First-principles data

r2SCAN+rVV10 predicts that Ge$_2$SbInTe$_5$ in P3m1, No. 156 (-1.2% isotropic strain within the (0001) plane) has an atomic volume of 29 Å³/atom. PBEsol gives copper nickel antimonide (Cu$_2$NiSb) in Fm$\bar{3}$m, No. 225 an atomic volume of 14 Å³/atom. rev-vdW-DF2 gives Pt$_5$PdGe$_2$Si in Amm2, No. 38 (+2.4% isotropic strain within the (001) plane) an atomic volume of 16 Å³/atom. PBE predicts that bismuth ruthenium iron oxide (Bi$_2$RuFeO$_6$) in R3, No. 146 ([0001] axis strained uniaxially by +0.8%) has an atomic volume of 13 Å³/atom. SevenNet-l3i5+D3(BJ) (machine-learned potential) gives ordered Hf$_{0.25}$Zr$_{0.75}$S$_2$ in P$\bar{4}$m2, No. 115 an atomic volume of 21 Å³/atom. PBEsol gives ordered Ba$_{0.5}$Sr$_{0.5}$GeS$_3$ in P$\bar{6}$m2, No. 187 an atomic volume of 22 Å³/atom. PET-OMat-S+D3(BJ) (machine-learned potential) predicts that potassium tetrachloropalladate(II) in P4/mmm, No. 123 has an atomic volume of 29 Å³/atom. In experiments on K2PdCl4 (P4/mmm), the volume is 28.77 Å³/atom (diffraction). PET-OMAD-S (machine-learned potential) predicts that CSi$_3$ in Pm, No. 6 has an atomic volume of 15 Å³/atom. PET-OMat-S+D3(BJ) (machine-learned potential) gives ZnTiWO6 in Cm (+2% uniaxial strain along [100]) an atomic volume of 12 Å³/atom. r2SCAN gives B$_2$AlAs$_3$ in Imm2, No. 44 an atomic volume of 17 Å³/atom. PBEsol gives YSc5N6 in Pmmm an atomic volume of 12 Å³/atom. PBE+D4 predicts that Ga$_3$Al$_3$N$_5$Sb in Cm, No. 8 has an atomic volume of 13 Å³/atom. PBEsol predicts that ordered PbS$_{0.25}$Se$_{0.75}$ in Pmm2, No. 25 has an atomic volume of 28 Å³/atom. PBEsol predicts that tantalum oxide (Ta$_6$O$_{13}$) in C2/m, No. 12 (+1.6% isotropic strain within the (001) plane) has an atomic volume of 13 Å³/atom. PET-OMat-S (machine-learned potential) predicts that ordered Sn$_{0.25}$Ge$_{0.75}$Se in Cm, No. 8 has an atomic volume of 25 Å³/atom. PBEsol predicts that InTaC2 in P63mc has an atomic volume of 15 Å³/atom. PET-OMAD-S (machine-learned potential) gives ordered Ge$_{0.75}$Si$_{0.25}$ in P3m1, No. 156 an atomic volume of 22 Å³/atom. LDA gives silicon carbide in Pmma, No. 51 an atomic volume of 10 Å³/atom. In experiments on SiC (R3m), the volume is 10.36 Å³/atom (diffraction). PET-MAD-S 1.6+D3(BJ) (machine-learned potential) gives AsPN$_2$I$_4$ in Cm, No. 8 an atomic volume of 34 Å³/atom. PBEsol gives ordered ZrGe$_{0.75}$Sn$_{0.25}$ in P3m1, No. 156 an atomic volume of 21 Å³/atom. PBE predicts that Al2AsP in P3m1 has an atomic volume of 22 Å³/atom. PBE+U predicts that ordered PbHf$_{0.5}$Ti$_{0.5}$O$_3$ in Fm$\bar{3}$m, No. 225 (+2.25% isotropic strain within the (001) plane) has an atomic volume of 14 Å³/atom. PBEsol gives niobium molybdenum nitride (NbMoN$_2$) in P$\bar{3}$m1, No. 164 (+3% isotropic strain within the (11$\bar{2}$0) plane) an atomic volume of 11 Å³/atom. SevenNet-0 (machine-learned potential) gives ordered Hf$_{0.5}$Ti$_{0.5}$O$_2$ in C2/m, No. 12 ([010] axis strained uniaxially by +3%) an atomic volume of 13 Å³/atom.